Comparing methods with experiment: lattice constant c

### K2MnV2O7 (P-421m)
| source | value | notes |
|---|---|---|
| GGA-PBEsol | 5.516 Å | calculated |
| PBE+U | 5.681 Å | calculated |
| measured | 5.537 Å | single crystal, single-crystal X-ray diffraction |

### DyBi2O4I (P4/mmm)
| source | value | notes |
|---|---|---|
| GGA-PBE | 9.757 Å | calculated |
| measured | 9.562 Å | diffraction |

### Li2EuGeS4 (I-42m)
| source | value | notes |
|---|---|---|
| r²SCAN | 7.672 Å | calculated |
| GGA-PBEsol | 7.467 Å | calculated |
| DFT-LDA | 7.354 Å | calculated |
| measured | 7.696 Å | - |

### NaSrSb (P-62m)
| source | value | notes |
|---|---|---|
| GGA-PBEsol | 4.829 Å | calculated |
| measured | 4.848 Å | single crystal, 200 K, single-crystal X-ray diffraction |

### FeF2 (P42/mnm)
| source | value | notes |
|---|---|---|
| GGA-PBEsol | 3.301 Å | calculated |
| measured | 3.31 Å | rutile |

### Mg3H4Si2O9 (P31m)
| source | value | notes |
|---|---|---|
| HSE06+D3 | 7.234 Å | calculated |
| measured | 7.31 Å | lizardite 1T |
| measured | 7.257 Å | diffraction |
| measured | 7.233 Å | diffraction |
| measured | 7.259 Å | lizardite |

### Nd3Co11B4 (P6/mmm)
| source | value | notes |
|---|---|---|
| GGA-PBE | 9.714 Å | calculated |
| measured | 9.742 Å | Ce3Co11B4 type, 298 K |
| measured | 9.808 Å | Ce3Co11B4 type, 298 K |
| measured | 9.772 Å | diffraction |

### LuCo4B4 (P42/nmc)
| source | value | notes |
|---|---|---|
| GGA-PBE | 6.913 Å | calculated |
| measured | 6.947 Å | 298 K |

### TbCo4B (P6/mmm)
| source | value | notes |
|---|---|---|
| GGA-PBE | 6.818 Å | calculated |
| measured | 6.863 Å | CeCo4B type, 298 K |
| measured | 6.864 Å | CeCo4B type, 298 K |
| measured | 6.886 Å | CeCo4B type, 298 K |

### YHg2 (P6/mmm)
| source | value | notes |
|---|---|---|
| r²SCAN | 3.507 Å | calculated |
| measured | 3.536 Å | diffraction |

### Mn3Al9Si (P63/mmc)
| source | value | notes |
|---|---|---|
| GGA-PBE | 7.648 Å | calculated |
| r²SCAN | 7.693 Å | calculated |
| measured | 7.72 Å | E9c, Al10Mn3 type |

### RbNaO (P4/nmm)
| source | value | notes |
|---|---|---|
| r²SCAN | 6.493 Å | calculated |
| HSE | 6.549 Å | calculated |
| measured | 6.531 Å | diffraction |